Computed values

| crystal | symmetry | case | method | remark | result | expt. |
|---|---|---|---|---|---|---|
| TaMoN2Cl2 | P-6m2, #187 | - | DFT (LDA) | - | density of states within about 0.2 eV of the Fermi energy 0.513 states/eV per atom | - |
| tantalum niobium carbide (TaNb2C3) | P-3m1, #164 | - | MS2 | - | density of states within about 0.2 eV of the Fermi energy 0.308 states/eV per atom | - |
| BN | F-43m, #216 | uniaxial strain ε = +3% along [111] | DFT-PBEsol | - | mean atomic volume 6 Å³ per atom | unstrained BN (F-43m): volume = 5.91 Å³/atom (diffraction) |
| Mg2SSe | R3m | - | DFT-PBEsol | - | computed minimum vertical band gap 2.602 eV | - |
| calcium bismuth tantalum oxide (Ca2BiTaO6) | I4/m, #87 | P = 2 GPa | DFT (LDA) | - | mean atomic volume 13 Å³ per atom | - |
| NaYGe2O6 | P4/mmm | at 16 GPa | GW (G0W0@PBE) | - | computed minimum vertical band gap 5.164 eV | - |
| ordered CoGe0.125Si0.875 | R3, #146 | - | MACE-MPA-0 (machine-learned potential) | - | second-order elastic constant C44 122.6 GPa; polycrystalline Poisson's ratio ν (Hill average) 0.281; polycrystalline P-wave velocity 7.655 km/s; polycrystalline transverse sound velocity 4.221 km/s; Debye temperature (elastic) 631.1 K | - |
| RbAgO | I4/mmm | started as I-4m2 | HSE06@PBE | - | computed minimum vertical band gap 2.980 eV | - |
| mercury gallium sulfide (HgGa2S4) | Ama2, #40 | +1.2% equibiaxial strain in (001) | DFT-PBEsol | - | mean atomic volume 23 Å³ per atom | unstrained HgGa2S4 (I-4): volume = 22.21 Å³/atom (diffraction) |
| SnGe2S3 | Cm, #8 | - | DFT-r2SCAN | doubtful: the gap is so narrow that the bands may be inverted | electron effective mass m* 0.25 m_0 | - |
| In2GaP2Bi | P3m1 | - | r2SCAN+D3(BJ) | - | density of states within about 0.2 eV of the Fermi energy 0.023 states/eV per atom | - |
| TiPBr | P3m1, #156 | -1% equibiaxial strain in (0001) | DFT (LDA) | - | computed band gap 1.0 eV | - |
| hafnium scandium nitride (HfScN2) | P4/nmm, #129 | - | DFT-PBE | - | ΔHf -1.8 eV per atom | - |
| ordered Hf0.25Zr0.25Ti0.5Si0.5Ge0.5 | Pm, #6 | -1% equibiaxial strain in (100) | DFT-r2SCAN | - | computed band gap 0.0 eV | - |
| RuCo2NiSi8 | Cmmm | - | PET-OMat-S (machine-learned potential) | - | ΔHf -0.4 eV per atom | - |
| Li2PbGeS4 | I-4, #82 | -1% equibiaxial strain in (001) | DFT-HSE06 | - | computed band gap 2.1 eV | unstrained Li2PbGeS4 (I-42m): band gap = 2.41 eV |
| silver lead hafnium sulfide (Ag2PbHfS4) | C2/m, #12 | - | DFT-PBEsol | doubtful | electron effective mass m* 0.38 m_0 | - |
| NaCl-type NaBr | - | - | PBEsol0 | - | computed minimum vertical band gap 5.990 eV | optical gap = 6.7 eV (lowest absorption peak) |
| ordered In0.5Ga0.5As0.5Sb0.5 | P3m1, #156 | +1.5% shear, axes [0001] and [1-100] | CHGNet 0.3.0 (machine-learned potential) | - | lowest zone-center optical phonon frequency (negative if imaginary) 26.76 cm-1 | - |
| Sc3YAlN5 | R3m | - | MACE-MPA-0 (machine-learned potential) | - | second-order elastic constant C44 130.4 GPa; polycrystalline Poisson's ratio ν (Hill average) 0.221; polycrystalline P-wave velocity 8.918 km/s; polycrystalline transverse sound velocity 5.339 km/s; Debye temperature (elastic) 778.3 K | - |
| TaCo3 intermetallic | R-3m, #166 | P = 10 GPa | DFT-PBEsol | - | mean atomic volume 11 Å³ per atom | TaCo3 (R-3m) at ambient pressure: volume = 12.21 Å³/atom (diffraction) |
| titanium platinum silicide (TiPtSi) | F-43m, #216 | -2.4% equibiaxial strain in (001) | DFT-PBE | - | crystal density 8.935 g/cc; average nearest-neighbour interatomic distance 2.540 Å; shortest bond length from Pt to its first coordination sphere 2.540 Å; first-shell Pt bond distance (max.) 2.540 Å; lattice strain perpendicular to the (001) planes 3.024 % | - |
| ordered Hg0.5Cd0.5S | P63mc, #186 | +1.5% shear, axes [0001] and [11-20] | DFT (LDA) | - | elastic strain energy 0.229 meV/atom; shear stress component 0.203 GPa | - |
| ordered Ga0.75Al0.25Sb | Amm2, #38 | P = 1.5 GPa | HSE06@PBE | - | computed band gap 1.0 eV | - |